* Pt2AgAuGa4 (Pm), +2% biaxial strain in the (010) plane, other dimensions held: HISS+SOC computed electronic band gap 0.00 eV
* Lu₆TeO₁₂ (R3̄): HSE12 computed electronic band gap 5.13 eV
* AlGa₄P₃As₂ (Imm2): PBE0 computed electronic band gap 2.66 eV
* BaLaAuTe3 (Cmcm): DFT-PBEsol computed electronic band gap 0.72 eV
* Bi₂Zr₃Sb (Cmcm): DFT-HSE06 computed electronic band gap 0.00 eV
* Ge₃As₂Sb (C2/m), biaxial ε∥ = +1.5%, (001) plane: HSE06+D3 computed electronic band gap 0.70 eV
* trimanganese silicide (Mn₃Si) (P6₃/mmc), with the lattice vectors of Mn₃Ge: DFT-HSE06 computed electronic band gap 0.00 eV; vs experimental value: unstrained Mn3Si (Fm-3m): band gap 0 eV (a metal, no gap)
* Cu₃BaO₄ (Cmmm): DFT-PBEsol computed electronic band gap 0.00 eV
* Ta4Os (I4/m): DFT-HSE06 computed electronic band gap 0.00 eV
* In2Al3AsSb4 (R3m): optB88-vdW computed electronic band gap 0.00 eV
* manganese(II) pyrophosphate (Mn₂P₂O₇) (C2/m), with the lattice vectors of Co₂P₂O₇: DFT-r2SCAN computed electronic band gap 2.78 eV
* CaBa₂S₃ (P3̄m1): DFT-HSE06 computed electronic band gap 3.07 eV
* K₃CsS₂ (P4̄m2): DFT (LDA) computed electronic band gap 1.71 eV
* Ni₅IrTaTi (Pmm2), biaxial ε∥ = -0.5%, (010) plane: HSE12 computed electronic band gap 0.00 eV
* C₄S₆ (P2₁/c), -3% biaxial (010) strain at constant perpendicular cell length: HSE06+D3 computed electronic band gap 2.45 eV
* Pt2Cu (Fd-3m): SCAN+rVV10 computed electronic band gap 0.00 eV
* W2CoAg4Cu (P4/mmm): PBEsol+DMFT computed electronic band gap 0.00 eV
* SnAlAuSe₄ (C2), chemically ordered, C2: DFT-HSE06 computed electronic band gap 0.90 eV
* HgCd₅STe₅ (Pmm2): evGW0@r²SCAN computed electronic band gap 1.18 eV
* Mg₂PbSe₃ (P2₁/m): DFT-r2SCAN computed electronic band gap 1.58 eV
* W₂BiCuO₈ (P1), external pressure of 10 GPa: evGW0@PBEsol computed electronic band gap 0.84 eV; vs experimental value: W2BiCuO8 (P1) at ambient pressure: band gap 1.8 eV (powder, UV-visible absorption)
* AuGaCl4 (I-4): DFT-PBEsol computed electronic band gap 2.02 eV
* Ni₂CrCd₅O₈ (P4/mmm): HSEsol computed electronic band gap 0.00 eV
* SnAuPd₂ (P4/mmm): DFT-r2SCAN computed electronic band gap 0.00 eV
* Y₃Al₂ (P4/mmm), external pressure of 6 GPa: DFT (LDA) computed electronic band gap 0.00 eV
* titanium carbide (TiC) (P6̄m2), with the lattice vectors of MoC: GW (G0W0@PBEsol) computed electronic band gap 0.00 eV
* AlSBr (C2/m): HSE06+D3 computed electronic band gap 4.37 eV
* dimanganese boride (Mn₂B) (Fddd), biaxial ε∥ = -1.5%, (100) plane: DFT-PBEsol computed electronic band gap 0.00 eV; vs experimental value: unstrained Mn2B (phase not stated): band gap 0 eV (a metal, no gap)
* SnCe (P6₃/mmc): HSE03 computed electronic band gap 0.00 eV
* Zn₆NiPtBa₂ (Fm3̄m): HSE03 computed electronic band gap 0.00 eV
* Mo₂S₂SeTe (P3m1): r²SCAN+rVV10 computed electronic band gap 0.58 eV
* YLaAg₂S₄ (I4̄m2): DFT-HSE06 computed electronic band gap 1.35 eV